| Compound | Space group | Case | Method | Remark | Result | measured |
|---|---|---|---|---|---|---|
| As2 Na1 Rh2 | I4/mmm, #139 | - | r²SCAN+rVV10 | - | shear modulus 18 GPa; Young's modulus 48 GPa | - |
| RbIrF4 | C2/c | - | HSE06 | - | calculated band gap 3.22 eV | - |
| GdAs (gadolinium monoarsenide) | Fm-3m, #225 | - | r2SCAN | - | largest atomic moment 7.03 μB; magnetisation 0.00 T; size of the spin polarisation at Fermi level 0.0 %; lead of parallel spins over the best other order -4 meV per magnetic atom | - |
| Fe4 Lu1 Si2 | P42/mnm, #136 | - | PBEsol | the magnetic order is undecided | largest atomic moment 0.92 μB; magnetisation 0.45 T; size of the spin polarisation at Fermi level 21 %; lead of parallel spins over the best other order 4 meV per magnetic atom | - |
| K1 Ni2 P2 | Cmcm, #63 | - | r²SCAN+rVV10 | - | formation energy -0.58 eV/atom | - |
| zhangpeishanite (barium fluoride chloride) | - | - | r2SCAN | - | volume 23.4 Å³/atom | volume 23.56 Å³/atom (diffraction) |
| Mg1 Ni1 O2 | Fd-3m, #227 | - | r2SCAN | - | volume 9.2 Å³/atom | - |
| Ce1 N2 Si2 V4 | Cmmm, #65 | - | PBE | - | density 6.01 g/cm³; cohesive energy 5.98 eV/atom; states at Fermi level 1.01 per eV per atom | - |
| Na3 Se4 Sn1 Tl1 | P-43m, #215 | - | r2SCAN | - | volume 35.6 Å³/atom | - |
| Fe2(SO4)2(OH)·H2O | P1, #1 | - | r²SCAN+U | - | volume 10.4 Å³/atom | - |
| Cs2MgPb4 | P21 | no spin | PBE | - | density 5.42 g/cm³; cohesive energy 2.27 eV/atom | - |
| As1 Cs1 Sn1 | P63mc, #186 | - | r²SCAN with spin-orbit coupling | - | spin splitting at the valence edge in r2SCAN 81 meV; Rashba coefficient of the valence edge in r2SCAN 0.81 eV Å; share of the valence edge's spins on one axis in r2SCAN 50 %; overall share of the valence edge's spins on one axis in r2SCAN 50 %; spin splitting at the conduction edge in r2SCAN 33 meV | - |
| La3 N5 W1 | I4/mcm, #140 | - | r2SCAN | - | formation energy -1.44 eV/atom | - |
| TaMo4Sb2 | I4/mmm | no spin | r2SCAN | - | density 9.94 g/cm³; cohesive energy 5.11 eV/atom; states at Fermi level 0.567 per eV per atom | - |
| perovskite lanthanum tungsten nitride | - | - | r²SCAN+rVV10 | - | density 9.43 g/cm³; energy above competing phases -121 meV/atom; cohesive energy 6.69 eV/atom | - |
| KGdPt4 | F-43m | - | r2SCAN | - | largest atomic moment 7.10 μB; magnetisation 0.74 T; size of the spin polarisation at Fermi level 27 %; lead of parallel spins over the best other order 17 meV per magnetic atom | - |
| K2SbAs3Te2 | P-1 | - | HSE06 | - | calculated band gap 1.30 eV | - |
| I2 N2 Nb1 Y1 | C2/m, #12 | - | r²SCAN+rVV10 | - | net magnetic moment 0.00 μB/atom | - |
| PbFCl-type calcium fluoride bromide | - | - | r²SCAN+rVV10 | - | calculated least direct gap 5.76 eV | - |
| Ge1 Li1 Ru1 | P4/nmm, #129 | - | PBE | - | largest atomic moment 0.26 μB; magnetisation 0.07 T; size of the spin polarisation at Fermi level 0.0 %; lead of parallel spins over the best other order 0.4 meV per magnetic atom | - |
| Cs2 La9 S9 | I4/mmm, #139 | - | r2SCAN | - | density 4.81 g/cm³; energy above competing phases 61 meV/atom; cohesive energy 5.30 eV/atom; states at Fermi level 0.62 per eV per atom | - |
| In1 P1 S4 | I-4, #82 | - | r²SCAN0 | - | formation energy -0.54 eV/atom | - |
| Cu1 Sb1 Yb1 | P63/mmc, #194 | non-spin-polarized | r2SCAN | - | bulk modulus 63 GPa | - |
| Li3Cr5MoF18 | P321 | - | r²SCAN+U | - | net magnetic moment 0.56 μB/atom | - |